Within PET-OMAD-S (machine-learned potential), Pb2SeTe (space group Fd-3m) is found to have an E − E(Imma ordering) of -12.87 meV atom⁻¹. KLaS2 (space group R-3m) was studied in PBEsol+D3, where its volume per atom equals 27.9 Å3/atom. Experimentally, it has a volume of 28.79 Å³/atom (300 K, diffraction). Within GGA-PBEsol, Hf3Ti3Ni4Zn2 (space group I4/mmm) (I4/mmm order with 78% unlike pairs) is found to have a density of electronic states g(E) within roughly 0.4 eV on either side of the Fermi level of 1.127 states/eV per atom and an energy relative to the I4/mmm ordering with 100% unlike pairs of 0.887 meV atom⁻¹. CdCsN3O6 (space group R3) was studied in MACE-MPA-0 (machine-learned potential), where its ΔHf equals -0.84 eV per atom. Within optPBE-vdW, Ni2PtGe4 (space group R-3m) (+1.2% biaxial strain parallel to (0001)) is found to have a calculated Eg of 0.00 eV. Within GGA-PBEsol, BiCrTe2 (space group R-3m) (under 3 GPa pressure) is found to have a volume per atom of 26.4 Å3/atom. Within PBEsol+DMFT, MnSe2 (manganese diselenide) (space group P-3m1) is found to have a maximum PM-phase persistent d-shell moment of 2.981 Bohr magnetons and a maximum equal-time d-shell moment of 3.252 Bohr magnetons. Mg2Ti4CN (space group P-3m1) (-1% uniaxial strain along [0001]) was studied in rMS-RPBEl, where its density of electronic states g(E) within roughly 0.2 eV on either side of the Fermi level equals 0.633 states/eV per atom, its strain energy per atom equals 0.926 meV atom⁻¹ and its uniaxial stress σ (positive in tension) equals -1.915 GPa. Within PET-MAD-S 1.6 (machine-learned potential), Al2Bi3Lu3N (space group Fmm2) (remark: without LO-TO splitting) is found to have a highest optical phonon frequency at Γ of 692 cm^-1. layered lithium chromite (space group R-3m) (ferromagnetic order) was studied in PBE0, where its magnetic moment equals 0.75 μ_B/atom. C6H12Cl2HgN4S3 (space group P-1) was studied in rVV10 (remark: doubtful: the cell isn't fully relaxed), where its volume per atom equals 12.0 Å3/atom. Within PBEsol+DMFT, OsMn4Ge (space group Cmmm) is found to have a calculated Eg of 0.00 eV. Within PET-OMat-S (machine-learned potential), GaVO4 (gallium orthovanadate) (space group Cmmm) (remark: without LO-TO splitting) is found to have a highest optical phonon frequency at Γ of 767 cm^-1. Within HSE, MnTiO4 (space group P21/c) (+1% biaxial strain parallel to (001)) is found to have a calculated smallest direct gap of 2.092 eV and a maximum site-projected spin moment of 2.903 Bohr magnetons. HfSc5N5 (space group C2/m) (under 3 GPa pressure) was studied in r²SCAN, where its lattice parameter along the a axis equals 10.06 Å, its lattice constant b equals 4.479 Å, its lattice parameter c equals 6.347 Å, its ρ_calc equals 5.796 g/cm^3, its mean nearest-neighbor separation equals 2.202 Å and its shortest Hf–neighbor distance in the first coordination shell equals 2.230 Å. Al4Ga4Te3SeS4 (space group P3m1) (uniaxially strained by -1.5% along [11-20]) was studied in r2SCAN+D3(BJ), where its volume per atom equals 25.1 Å3/atom. Within HSE, TaW3Te8 (space group P-6m2) (remark: doubtful: it includes the strain energy of another functional's geometry) is found to have a ΔHf of -0.19 eV per atom. Within PET-OMat-S+D3(BJ) (machine-learned potential), In2Mg2Se3Te2 (space group P-3m1) is found to have a ΔHf of -0.73 eV per atom. Ni4Ag (space group I4/m) was studied in EAM (force field), where its frequency of the lowest Γ-point optical mode (negative values denote imaginary frequencies) equals 139.3 cm^-1. Within GGA-PBEsol, Ni3Pt2Fe2 (space group Cmmm) (+1% [100] uniaxial strain, lateral dimensions fixed) is found to have a magnetic moment of 1.15 μ_B/atom. Fe2LaSi (space group P63/mmc) was studied in r²SCAN, where its ΔHf equals -0.22 eV per atom. Within GGA-PBEsol, TaNi2ScO6 (space group R3) is found to have a ΔHf of -2.18 eV per atom. Ge6TeSe3S2 (space group P1) (-2% biaxial strain parallel to (001)) was studied in GGA-PBEsol, where its lattice parameter along the a axis equals 6.642 Å, its lattice constant b equals 6.670 Å, its lattice parameter c equals 6.872 Å, its ρ_calc equals 5.611 g/cm^3, its mean nearest-neighbor separation equals 2.558 Å and its shortest Ge–neighbor distance in the first coordination shell equals 2.464 Å. Within DFT-LDA, Tl5Cu (space group P4/mmm) is found to have a density of electronic states g(E) within roughly 0.2 eV on either side of the Fermi level of 0.517 states/eV per atom.